Computed values

Nb2ZrSe4Te2 (#156) was studied in optB88-vdW, where its average volume per atom equals 25.6 Å³ per atom.

Within WC, In2Ba (#74) (+0.75% equibiaxial strain in (001)) is found to have an average volume per atom of 31.8 Å³ per atom.

Sc2FeRu (P4/mmm) was studied in PBEsol, where its average volume per atom equals 15.5 Å³ per atom.

Zn2NiFe (#123) was studied in MS-PBEl, where its average volume per atom equals 12.1 Å³ per atom.

monoclinic ZrO2 (P21/c) (at 5 GPa) was studied in WC, where its average volume per atom equals 11.3 Å³ per atom. Experimentally, ZrO2 (P21/c) at ambient pressure has a volume of 11.73 Å³/atom (298 K, diffraction).

Within LDA, Hg3La2Sr (#123) is found to have an average volume per atom of 28.0 Å³ per atom.

Within r2SCAN+D3(BJ), TiWSe3Te (#156) (-1.5% equibiaxial strain in (0001)) is found to have an average volume per atom of 21.8 Å³ per atom.

Within PET-OMAD-S (machine-learned potential), AuAgI2 (#194) is found to have an average volume per atom of 34.5 Å³ per atom.

GaInPSb (#11) was studied in r²SCAN, where its average volume per atom equals 23.3 Å³ per atom.

In2Au2Sb (#164) (uniaxial strain ε = -3% along [11-20]) was studied in PBEsol, where its average volume per atom equals 23.4 Å³ per atom.

Within HSE06, Ga3RuCa2 (#166) is found to have an average volume per atom of 19.1 Å³ per atom.

Within r²SCAN, ordered Mg0.5Zn0.5Te (#122) is found to have an average volume per atom of 31.1 Å³ per atom.

Within PET-OMat-S (machine-learned potential), Pd2LaCaAs2 (#164) (uniaxial strain ε = +2.4% along [11-20]) is found to have an average volume per atom of 22.4 Å³ per atom.

PtLaGe3 (#107) was studied in PET-OMAD-S (machine-learned potential), where its average volume per atom equals 19.8 Å³ per atom.

Within r²SCAN, HgLiRbTe2 (#67) is found to have an average volume per atom of 35.1 Å³ per atom.

Cu2MgGeTe4 (#121) (at a pressure of 4 GPa) was studied in r²SCAN, where its average volume per atom equals 26.6 Å³ per atom.

Within r²SCAN, CdLiNaO2 (#156) (+1.5% equibiaxial strain in (11-20)) is found to have an average volume per atom of 12.6 Å³ per atom.

Ga2Te5 (#87) (+1.2% equibiaxial strain in (001)) was studied in r²SCAN, where its average volume per atom equals 33.4 Å³ per atom.

BiLiF4 (#141) was studied in r²SCAN, where its average volume per atom equals 13.3 Å³ per atom. Measurements on BiLiF4 (I41/a) find a volume of 13.25 Å³/atom (diffraction).

Within PET-MAD-S 1.6 (machine-learned potential), PdLi5 (#189) is found to have an average volume per atom of 16.0 Å³ per atom.

NbBaNO2 (#99) was studied in PBEsol, where its average volume per atom equals 14.2 Å³ per atom.

Within PET-MAD-S 1.6+D3(BJ) (machine-learned potential), Al2GaP2Sb (#119) (uniaxial strain ε = -3.6% along [001]) is found to have an average volume per atom of 22.5 Å³ per atom.

Within LDA, In2GeF4 (I4/mmm) is found to have an average volume per atom of 16.0 Å³ per atom.

Within r²SCAN, rocksalt AlP is found to have an average volume per atom of 16.1 Å³ per atom.

MoSi2-type AlAu2 (-1% equibiaxial strain in (001)) was studied in PBEsol, where its average volume per atom equals 16.0 Å³ per atom.

SiSn (Iba2) was studied in HSE06, where its average volume per atom equals 24.4 Å³ per atom.

RuWMo4 (#123) was studied in TPSS, where its average volume per atom equals 15.4 Å³ per atom.

α-alane (AlH3) was studied in LDA, where its average volume per atom equals 7.8 Å³ per atom. Experiment gives AlH3 (Pnnm) a volume of 9.52 Å³/atom (293 K, diffraction).

Within GFN1-xTB (tight binding), Ga2InP3 (#119) (+1.2% equibiaxial strain in (001)) is found to have an average volume per atom of 23.7 Å³ per atom.

Within rVV10, AsOF (#2) (at a pressure of 4 GPa) is found to have an average volume per atom of 13.4 Å³ per atom.

Within rVV10, PtSnHf2Se8 (#10) is found to have an average volume per atom of 25.4 Å³ per atom.

Within r2SCAN+D3(BJ), BaRbBO3 (#12) is found to have an average volume per atom of 16.3 Å³ per atom.